DFT results

crystal, symmetry, case, theory, result, expt.
Bi2Te3, R-3m, -, PBE+D3(BJ), unit cell dimension a 4.386 angstrom; c 30.29 angstrom, "a = 4.383, c = 30.487 Å (tellurobismuthite, hexagonal axes)"
Sr₂HfRuO₆, P4/mmm, -, DFT (PBE), unit cell dimension a 5.722 angstrom; c 4.057 angstrom; calculated density 6.886 g/cm³; mean nearest-neighbor separation 2.176 angstrom; average distance from Sr to its 12 nearest neighbors 2.864 angstrom, -
PtTe, R-3m, -, PBE+D3(BJ), unit cell dimension a 3.968 angstrom; c 19.64 angstrom; calculated density 12.01 g/cm³; mean nearest-neighbor separation 2.605 angstrom; mean interlayer distance 6.546 angstrom, "a = 3.961, c = 19.815 Å (ZrCl-type rhombohedral, 200 K, hexagonal setting, single crystal x-ray diffraction)"
LiFeP, P4/nmm, "S substituting for P, 1 in 8", DFT (PBE), unit cell dimension a 3.703 angstrom; c 5.859 angstrom; average distance from the dopant site to its 4 nearest neighbors 2.194 angstrom; relative change in mean atomic volume -0.377 %, -